[r2SCAN meta-GGA] Rb2Na4Ni2O5 in P42/mnm: largest on-site spin moment = 1.350 μB
[HSE06@PBE] MgCdSn2O6 in R3: theoretical E_g^dir = 3.201 eV
[PBE+D3(BJ)] Bi2Te2S in R-3m, +1.2% biaxial strain in the (0001) plane: lattice constant a = 4.298 angstrom, lattice parameter c = 28.98 angstrom, ρ = 7.579 g cm⁻³, avg. NN distance r_NN = 3.021 angstrom, distance from tellurium to the closest atom in its first coordination shell = 3.048 angstrom, first-shell Te bond distance (max.) = 3.048 angstrom [measured: unstrained Bi2Te2S (tetradymite, R-3m): a = 4.238, c = 29.589 Å, density = 7.3 g/cm³]
[revTPSS] Pd₃Sn in #187, under biaxial strain of -1.2% in the (0001) plane: electronic density of states near the Fermi level (within about 0.2 eV) = 0.701 states/eV per atom, avg. Fermi velocity v_F = 3.977 10⁵ m/s
[DFT (PBE)] bismuth oxyselenide in #139: volume per atom = 20 Å³ per atom [measured: volume = 18.49 Å³/atom (diffraction)]
[DFT (PBEsol)] LuYAl₂O₆ in #225: conduction-band effective mass = 0.44 m0
[DFT-LDA] ScBN2 in C2/m: formation energy from the elements = -1.1 eV per atom
[DFT (PBEsol)] NaCuNb2O6 in R3: ρ = 5.399 g cm⁻³, avg. NN distance r_NN = 1.959 angstrom, lattice constant a = 5.307 angstrom, lattice parameter c = 13.93 angstrom, ⟨d_NN⟩ (Cu site, 6-fold coordination) = 2.394 angstrom
[DFT (PBEsol)] InAlPAs in R3m: formation energy from the elements = -0.3 eV per atom
[PBE0@PBE] Al₃P₂As in #156, [1-100] axis strained uniaxially by +0.75%: theoretical E_g^dir = 3.162 eV
[DFT (PBE)] SrPtCoAs₂ in #14: formation energy from the elements = -0.6 eV per atom
[r2SCAN meta-GGA] D022 tantalum trialuminide: minimum optical phonon frequency ω_min at the Γ point (imaginary modes negative) = 164.6 cm-1